half-Heusler TiPdGe by vdW-DF2 -> calculated minimum direct band gap 1.177 eV
CuGaSe2 (P3m1) by OFR2 -> V/N 22 Å³/atom [experimental value: CuGaSe2 (I-42d): volume 21.76 Å³/atom (293 K, diffraction)]
TiTa5 (C2/m) by RPA@r²SCAN -> enthalpy of formation 0.0 eV per atom
ZrFe4Au (F-43m), (001) biaxial strain, ε∥ = -1.5%, ε⊥ = 0 by EAM (force field) (remark: without LO-TO splitting) -> highest optical phonon frequency at Γ 443 cm^-1
La3ScS4 (Cmmm) by MS-B86bl -> density of electronic states g(E) within roughly 0.2 eV on either side of the Fermi level 0.523 states/eV per atom
Cu2HgO4 (I4_1/amd) by TASK -> calculated energy gap 0.8 eV
MgNbCu4 (F-43m) by WC -> density of electronic states g(E) within roughly 0.2 eV on either side of the Fermi level 0.821 states/eV per atom
In2Al2PAs3 (P-4m2), (110) plane strained biaxially by +1% by r²SCAN -> V/N 25 Å³/atom
Cd4MgSe2Te3 (R3m) by GGA-PBEsol -> wavenumber of the lowest-lying optical phonon at the Brillouin zone centre (negative if imaginary) 21.53 cm^-1, direction-averaged lattice contribution to the thermal conductivity at 300 K 3.643 W/m-K, κph(300 K) perpendicular to the c axis 4.015 W/m-K, mean κ_lat of the monoisotopic crystal at T = 300 K 3.699 W/m-K
Gd2Mn2Si5Ge (Amm2) by GGA-PBEsol -> polycrystalline longitudinal sound velocity 5.420 km s⁻¹, isotropic aggregate VS 2.915 km s⁻¹, elastic Debye temperature θD 382.3 K
BAl3P2Sb2 (Cm) by GGA-PBEsol -> wavenumber of the lowest-lying optical phonon at the Brillouin zone centre (negative if imaginary) 38.39 cm^-1
L12 TiAl3 (Pm-3m) by HISS+SOC -> density of electronic states g(E) within roughly 0.2 eV on either side of the Fermi level 0.455 states/eV per atom, Fermi velocity averaged over the Fermi surface 6.024 10⁵ m/s